Calculated properties

vdW-DF gives HfMo$_2$O$_8$ (hafnium molybdate) (P-3m1) (-3.6% biaxial strain parallel to (0001)) a strain energy E$_s$ of 15.57 meV atom⁻¹ and a mean in-plane stress (negative in compression) of -4.114 GPa.

r2SCAN predicts that ordered In$_{0.6}$Ga$_{0.4}$As (R3m) has a ΔE$_f$ of -0.39 eV/atom.

PET-MAD-S 1.6 (machine-learned potential) gives Ti$_4$GaPb (P-6m2) a volume of 17.6 Å³/atom.

HSE06 predicts that LT-TiPtGe (at a pressure of 10 GPa) has a theoretical lowest direct band-gap energy E$_{dir}$ of 2.729 eV.

LDA gives CaAg$_2$ (Imma) (-1.5% biaxial strain parallel to (010)) a volume of 21.1 Å³/atom. In experiments on unstrained CaAg2 (Imma), the volume is 23.05 Å³/atom (diffraction).

PBEsol gives LaZrZn$_6$ (P-6m2) a DOS near E$_F$ (about ±0.2 eV) of 0.521 states/eV per atom, a G$_{VRH}$ of 26.03 GPa, a VRH Young's modulus of 70.99 GPa, an elastic stiffness c11 of 107.0 GPa, an elastic stiffness c12 of 73.46 GPa and an elastic stiffness c13 of 69.10 GPa.

LDA gives SrClBr (R-3m) (+1% biaxial strain in the (11-20) plane) a volume of 29.0 Å³/atom.

vdW-DF predicts that MgTe (magnesium telluride) (F-43m) (-1.2% [110] uniaxial strain) has a strain energy E$_s$ of 0.545 meV atom⁻¹ and a σ (uniaxial, tension positive) of -0.449 GPa.

PBEsol gives Zr$_2$CTe (P6$_3$/mmc) (at the lattice parameters of Zr$_2$BTe) a resistivity ρ at 300 K of 20.1 uOhm cm.

r2SCAN predicts that Ba$_2$CaPbTe$_4$ (P2/m) has a low-frequency dielectric constant of 18.6.

TM gives Rh$_2$Co$_3$Ni (C2/m) a total magnetic moment per atom of 1.25 μB per atom.

PBEsol predicts that MnCu$_2$Al Heusler alloy has a DOS near E$_F$ (about ±0.2 eV) of 0.340 states/eV per atom, a mean Fermi speed of 7.346 10⁵ m/s, a spin polarization ratio near the Fermi energy of -1.03 % and a maximum local spin moment of 3.321 Bohr magnetons. In experiments on it, the ordered moment is 3.7 μB (for Mn, 77 K, neutron diffraction).